DFT results

[DFT (r2SCAN)] orthorhombic Cr₃Mn₄Ru [#47] (remark: doubtful: the cell is unstable against strain in DFT): bulk modulus B_0 = 106 GPa
[rMS-RPBEl] tetragonal AgInMg₂S₄ [#121]: calculated largest spacing between adjacent energy levels near the Fermi level = 2.040 eV, calculated highest occupied to lowest unoccupied eigenvalue gap = 2.040 eV
[hybrid DFT (HSE06)] hexagonal AlN₂SiTi₄ [#187], neutral Va_N center, pure-element reservoirs, 32-atom supercell (remark: doubtful: it includes the strain energy of another functional's geometry): E_form = 4.42 eV
[HISS] (101̄1)-oriented trigonal F₆Mn₂Sr surface [#162], 3.5-Å-thick slab: electron affinity χ = 1.85 eV
[DFT (r2SCAN)] TaRh2Ni [I4/mmm]: D(E) averaged from about 0.2 eV below to about 0.2 eV above E_F = 0.998 states/eV per atom, average Fermi velocity = 3.137 10⁵ m/s
[vdW-DF-C09] monoclinic Ba₄ClFN₄ [#5]: calculated band gap = 0.00 eV
[hybrid DFT (HSE06)] rhombohedral GaLaPd₂ [#166]: D(E) averaged from about 0.4 eV below to about 0.4 eV above E_F = 0.435 states/eV per atom
[DFT (r2SCAN)] (100)-oriented tetragonal O₄Sr₂Ta surface [#139], 6.0-Å-thick slab: workfunction = 2.56 eV
[r²SCAN+D3(BJ)-ATM] (112̄0)-oriented hexagonal Rh₂Sn₃ surface [#194], 8.3-Å-thick slab: D(E) averaged from about 0.2 eV below to about 0.2 eV above E_F = 0.550 states/eV per atom
[DFT (PBEsol)] Ag₃Cu, (110) thin film, ~8 Å thick ({100} of the parent cubic lattice) (remark: doubtful): D(E) averaged from about 0.2 eV below to about 0.2 eV above E_F = 0.362 states/eV per atom
[hybrid DFT (HSE06)] trigonal ordered In₀.₂₅Ga₀.₇₅As [#156], Pb_In center, 1/4 substitution: ΔE_sub = 1.69 eV
[PBEsol+DMFT] Pd: largest long-lived d-shell local moment in the paramagnetic state = 0.135 Bohr magnetons, highest instantaneous on-site magnetic moment of the d electrons = 0.734 Bohr magnetons
[optPBE-vdW] Ti2SnO6 [P-31m], (10-11) surface, 12.4 Å film (remark: doubtful: it includes the strain energy of another functional's geometry): surface formation energy = 0.95 J m-2
[r²SCAN+D4] (110)-oriented tetragonal ordered Ga₀.₂Al₀.₈N surface [#87], 18.3-Å-thick slab: surface formation energy = 2.64 J m-2
[OFR2] (010)-oriented orthorhombic Al₂MoTi surface [#44], 12.6-Å-thick slab (remark: doubtful: it includes the strain energy of another functional's geometry): surface formation energy = 1.96 J m-2
[DFT (r2SCAN)] monoclinic In₂Pt₂Sr [#12]: minimum nearest-neighbour distance = 2.722 angstrom
[DFT (PBEsol)] Au2SnBi [P-6m2], (11-20) surface, 6.7 Å film: D(E) averaged from about 0.2 eV below to about 0.2 eV above E_F = 0.463 states/eV per atom
[AM05] (101̄0)-oriented trigonal Ni₃Sr₂ surface [#164], 14.0-Å-thick slab: workfunction = 1.88 eV
[DFT (r2SCAN)] MoPt2-type Pt₂W, Cd_W center, 1/9 substitution: D(E) averaged from about 0.4 eV below to about 0.4 eV above E_F = 0.513 states/eV per atom
[MACE-MPA-0 (machine-learned potential)] Cd4HgZnS6 [P3m1], neutral Li interstitial, 36-atom cell, from the pure elements: E_form = -0.90 eV
[DFT (PBEsol)] (010)-oriented monoclinic CoLaN₃ surface [#12], 6.0-Å-thick slab: calculated band gap = 0.00 eV
[MACE-MPA-0 (machine-learned potential)] tetragonal AgInSn₂ [#123]: heat of formation = 0.02 eV per atom
[HSE12s] rhombohedral MoN₂Zr [#148], Nb_Zr center (site 2 of 2), 1/12 substitution: D(E) averaged from about 0.4 eV below to about 0.4 eV above E_F = 0.238 states/eV per atom
[DFT (r2SCAN)] monoclinic In₂O₇Si₂ [#12]: average volume per atom = 12.0 Å3/atom; vs experimental value: volume 11.89 Å³/atom (300 K, diffraction)
[DFT (PBEsol)] scheelite GeO₄Zr, Li_Ge center, 1/10 substitution: net spin magnetic moment per cell = 3 Bohr magnetons, highest spin moment of any atom = 0.395 Bohr magnetons
[hybrid DFT (HSE06)] (110)-oriented tetragonal NbZn₅Zr₄ surface [#123], 4.8-Å-thick slab: D(E) averaged from about 0.2 eV below to about 0.2 eV above E_F = 0.793 states/eV per atom
[r²SCAN+rVV10] orthorhombic Ni₃O₈V₂ [#64], Nb_V center, 1/4 substitution: net spin magnetic moment per cell = 12 Bohr magnetons, highest spin moment of any atom = 1.646 Bohr magnetons
[r²SCAN+D3(BJ)-ATM] monoclinic ordered Ga₀.₄Al₀.₆As [#5], neutral Va_Al center (site 1 of 2), pure-element reservoirs, 40-atom supercell (remark: doubtful: it includes the strain energy of another functional's geometry): E_form = 4.54 eV
[BEEF-vdW] orthorhombic AuCuIn₆La₂ [#38]: average volume per atom = 25.9 Å3/atom
[DFT (PBEsol)] orthorhombic SiTiW [#62]: heat of formation = -0.60 eV per atom
[N12] cubic GaMo₆Si [#200], Al_Si center, 1/4 substitution (remark: doubtful: it includes the strain energy of another functional's geometry): ΔE_sub = 0.59 eV
[DFT (PBEsol)] (100)-oriented tetragonal Cu₂MnS₄Si surface [#121], 13.2-Å-thick slab: magnetic moment per atom = 0.62 μ_B/atom